Simulation summary

orthorhombic SrPb4SeS4 in Imm2 by PET-OMat-S (machine-learned potential) -> volume 27.9 Å³/atom
Bi5SbTe9 in Cm by r²SCAN+D3(BJ) -> volume 34.8 Å³/atom
cubic PtNiAl2 in Fm-3m by EAM (force field) -> volume 13.8 Å³/atom
Fe2P-type Pt2Ge in P-62m by PET-OMat-S (machine-learned potential) -> volume 15.9 Å³/atom
monoclinic MgBiS2Br in C2/m by PET-OMat-S (machine-learned potential) -> volume 24.6 Å³/atom
tetragonal GdAg2 in I4/mmm by MACE-MPA-0 (machine-learned potential) -> volume 22.2 Å³/atom [measured: volume = 21.84 Å³/atom (diffraction)]
Ag2SnSeTe2 in Cmc21 by HSE06 -> volume 31.9 Å³/atom
tetragonal Fe3Co2 in I4/mmm by PBEsol -> volume 11.0 Å³/atom
Ta10MoWCo8 in I4/mmm by r²SCAN -> volume 14.6 Å³/atom
TiAu9 in C2/m by r²SCAN -> volume 17.3 Å³/atom
PtAgHg3Cu3 in Pmmm by SevenNet-0 (machine-learned potential) -> volume 17.0 Å³/atom
monoclinic Pb3SSeTe in C2/m by PBEsol -> volume 29.0 Å³/atom
hexagonal La3MnGa3Ge2 in P-62m by PBEsol (remark: not the ground state) -> volume 21.5 Å³/atom
CdInGaGeN4 in I-4 by HSEsol -> volume 12.9 Å³/atom
monoclinic Sc4Te4Se in C2/m by r²SCAN -> volume 26.5 Å³/atom
tetragonal HfPt2Au in P4/mmm by r²SCAN+SOC -> volume 17.0 Å³/atom